How well do first-principles methods describe C14H4O6 (P21/c)?

Volume
- calculated, r²SCAN+rVV10: 9.95 Å³/atom
- experiment: 10.51 Å³/atom (296 K, diffraction)